DFT results

In experiments on unstrained AlSb (F-43m), the volume is 28.86 Å³/atom (diffraction). With PBEsol, we obtain for AlSb (biaxially strained by +1.5% in the (001) plane) a volume of 29.6 Å³/atom.
When TiPdGe (P-62m) at ambient pressure is measured, the volume is 15.52 Å³/atom (293 K, diffraction). With PBEsol, we obtain for TiPdGe [F-43m] (at 5 GPa) a volume of 16.5 Å³/atom.
Experiment gives Ag (Fm-3m) a volume of 16.87 Å³/atom (diffraction). With PBEsol, we obtain for Ag [Fm-3m] a volume of 16.6 Å³/atom.
Calculations on TaMo [P4/nmm] (2 + 2 superlattice) with MACE-MPA-0 (machine-learned potential) yield a volume of 16.9 Å³/atom.
In experiments on Tc (P63/mmc), the volume is 14.30 Å³/atom (diffraction). Calculations on hcp Tc [#194] with PBE yield a volume of 14.4 Å³/atom.
With EAM (force field), we obtain for β-CoAl (uniaxially strained by +1.5% along [110]) a volume of 11.0 Å³/atom.
Calculations on InAlPAs [Pmm2] (-1% biaxial strain in the (001) plane) with PBEsol yield a volume of 23.8 Å³/atom.
With PET-OMat-S (machine-learned potential), we obtain for NbAlC$_{2}$ [#156] a volume of 12.5 Å³/atom.
Experiment gives KBr (Fm-3m) a volume of 35.69 Å³/atom (diffraction). Calculations on rock salt KBr [#225] with PBEsol yield a volume of 35.2 Å³/atom.
In the lab, CdMgC2O6 (R-3) shows a volume of 10.30 Å³/atom (diffraction). Calculations on dolomite-type CdMgC$_{2}$O$_{6}$ with PBE+D3 yield a volume of 10.8 Å³/atom.
In experiments on AlNi (Pm-3m), the volume is 11.96 Å³/atom (diffraction). Calculations on AlNi [R-3m] with EAM (force field) (remark: doubtful: it relaxed to a cell whose proportions differ from the given one's by over 8%) yield a volume of 13.8 Å³/atom.
When Nb3Sb (Pm-3n) is measured, the volume is 18.19 Å³/atom (diffraction). With PET-MAD-S 1.6 (machine-learned potential), we obtain for A15 Nb$_{3}$Sb a volume of 18.5 Å³/atom.
Experimentally, ZnO (P63mc) has a volume of 11.90 Å³/atom (293 K, diffraction). With WC, we obtain for ZnO a volume of 11.9 Å³/atom.
With PBEsol, we obtain for TiAgIn$_{2}$ [#156] a volume of 20.2 Å³/atom.
Experimentally, unstrained Sn (Fd-3m) has a volume of 34.19 Å³/atom (diffraction). Calculations on α-Sn (biaxially strained by +2.4% in the (111) plane) with PBEsol yield a volume of 36.1 Å³/atom.
In experiments on PdZnF6 (R-3), the volume is 12.10 Å³/atom (diffraction). Calculations on PdZnF6 [R-3] with PET-OMAD-S (machine-learned potential) yield a volume of 12.3 Å³/atom.
Calculations on AlGaN2 [P-4m2] with PBEsol yield a volume of 10.9 Å³/atom.
Calculations on Nowotny–Juza LiMgAs with PET-OMat-S (machine-learned potential) yield a volume of 19.9 Å³/atom.
Calculations on ilmenite-type ZnTiO$_{3}$ [#148] with PET-OMAD-S (machine-learned potential) yield a volume of 10.2 Å³/atom.
Measurements on unstrained GaP (F-43m) find a volume of 20.24 Å³/atom (diffraction). With r2SCAN, we obtain for GaP (biaxially strained by +1% in the (001) plane) a volume of 20.5 Å³/atom.
Calculations on AlB$_{3}$N$_{4}$ [#186] with PET-OMat-S (machine-learned potential) yield a volume of 7.1 Å³/atom.
Measurements on BaSi (Cmcm) find a volume of 30.97 Å³/atom (diffraction). Calculations on BaSi [#63] with RPBE yield a volume of 32.7 Å³/atom.
Calculations on Ti$_{2}$Ag [#139] (biaxially strained by -1.5% in the (001) plane) with PET-OMAD-S (machine-learned potential) yield a volume of 16.4 Å³/atom.
Measurements on unstrained Li3P (P63/mmc) find a volume of 14.63 Å³/atom (167 K, diffraction). Calculations on hexagonal Li$_{3}$P (biaxially strained by -1% in the (11$\bar{2}$0) plane) with PBEsol (remark: doubtful) yield a volume of 14.1 Å³/atom.
Calculations on Al$_{2}$BAs$_{3}$ [#119] with PBEsol (remark: doubtful) yield a volume of 19.7 Å³/atom.
In experiments on SiC (F-43m) at ambient pressure, the volume is 10.35 Å³/atom (diffraction). With SCAN, we obtain for 3C-SiC [#216] (pressure: 5 GPa) a volume of 10.1 Å³/atom.
In the lab, PtZn (P4/mmm) at ambient pressure shows a volume of 14.40 Å³/atom (diffraction). With r2SCAN, we obtain for L10 PtZn [#123] (pressure: 5 GPa) a volume of 13.9 Å³/atom.
Measurements on unstrained ZrPtGe (Pnma) find a volume of 16.91 Å³/atom (295 K, diffraction). Calculations on ZrPtGe [F-43m] (+1% biaxial strain in the (111) plane) with PBE yield a volume of 20.1 Å³/atom.
With PBEsol, we obtain for delta-Al$_{3}$Ni$_{2}$ (uniaxially strained by +3% along [0001]) a volume of 13.7 Å³/atom.
When Na2Se (Fm-3m) at ambient pressure is measured, the volume is 26.31 Å³/atom (diffraction). With PBEsol, we obtain for antifluorite Na$_{2}$Se (pressure: 3 GPa) a volume of 23.4 Å³/atom.
Calculations on AlB2N2P [P3m1] (+1.5% biaxial strain in the (0001) plane) with r2SCAN yield a volume of 9.8 Å³/atom.
Experimentally, H2CdO2 (Cm) has a volume of 9.85 Å³/atom (diffraction). Calculations on H$_{2}$CdO$_{2}$ [#164] with r2SCAN+D3(BJ) yield a volume of 9.7 Å³/atom.